Calculated properties

We ran GLLB-SC on rhombohedral SnPS₃ [R-3] and found that its calculated band-gap energy is 2.52 eV.
We ran PBEsol on the (11-20) surface plane of rhombohedral In₃Al₂AsSb₄ [R3m] (6.7 Å slab) and found that its calculated band-gap energy is 0.18 eV.
When monoclinic NbBr₄ [C2/m] is calculated with HSE06+D3(BJ)-ATM, the calculated band-gap energy is 1.75 eV.
We ran HSE06@PBE on zinc-blende CdSe [F-43m] and found that its calculated band-gap energy is 1.25 eV. In experiments on it, the band gap is 1.7 eV (sphalerite, 300 K, direct).
When monoclinic CdAl₂S₄ [C2] is calculated with HSE06@PBE, the calculated band-gap energy is 3.86 eV. When CdAl2S4 (I-4) is measured, the optical gap is 3.94 eV (assuming a direct transition, at 85 K, from optical transmittance and reflectance, on a single crystal).
When rhombohedral MgGeO₃ [R32] is calculated with HSEsol, the calculated band-gap energy is 4.39 eV. Experiment gives MgGeO3 (Pbca) an optical gap of 5.68 eV (polycrystal, 295 K, diffuse reflectance).
When cubic CsRbLiInCl₆ [F-43m] is calculated with GW (G0W0@PBE), the calculated band-gap energy is 5.38 eV.
When cubic Al₃InP₄ [P-43m] is calculated with HSE06@PBE, the calculated band-gap energy is 2.40 eV.
When t-ZrO₂ is calculated with GW (G0W0@PBE), the calculated band-gap energy is 5.57 eV. As measured, it has a band gap of 5.8 eV (tetragonal).
We ran optB86b-vdW on a slab cut parallel to the (111) plane of Ag₂O (t ≈ 8 Å, outermost O atoms replaced with S) and found that its calculated band-gap energy is 1.03 eV.
When the (1 1 0) surface plane of cubic MgAg₂Al [Fm-3m] (4.6 Å slab) is calculated with rev-vdW-DF2, the calculated band-gap energy is 0.00 eV.
When orthorhombic Mg₂SiO₄ [Pbam] is calculated with PBEsol, the calculated band-gap energy is 4.56 eV. Experimentally, Mg2SiO4 (forsterite, Pnma) has a band gap of 8.7 eV (300 K, normal-incidence specular reflectance).